Computed values

Within GGA-PBE, Mo6PbS8 in R-3 is found to have a mass per unit volume of 5.984 g/cc, an avg. NN distance rNN of 2.447 Å, a unit-cell edge length a of 9.295 Å, a unit-cell edge length c of 11.56 Å and an average distance from the Pb site to its 2 nearest neighbors of 2.832 Å. Measurements on it find a density of 6.18 g/cm³ (Chevrel) and a = 9.198, c = 11.442 Å (diffraction).
Within DFT-LDA, HfSiC2 in P63mc is found to have a mass per unit volume of 7.530 g/cc, an avg. NN distance rNN of 1.931 Å, a unit-cell edge length a of 3.321 Å, a unit-cell edge length c of 10.65 Å and an average distance from the Hf site to its 4 nearest neighbors of 2.100 Å.
Within GGA-PBEsol, CoTi in Pm-3m is found to have a mass per unit volume of 7.002 g/cc, an avg. NN distance rNN of 2.543 Å, a unit-cell edge length a of 2.937 Å and an average distance from the Ti site to its 8 nearest neighbors of 2.543 Å. Experiment gives it a = 2.994 Å (cubic).
ordered In0.5Ga0.5S in I222 was studied in r2SCAN meta-GGA, where its mass per unit volume equals 4.400 g/cc, its avg. NN distance rNN equals 2.540 Å, its unit-cell edge length a equals 6.321 Å, its b-axis length equals 7.675 Å, its unit-cell edge length c equals 7.738 Å and its average distance from the S site to its 2 nearest neighbors equals 2.394 Å.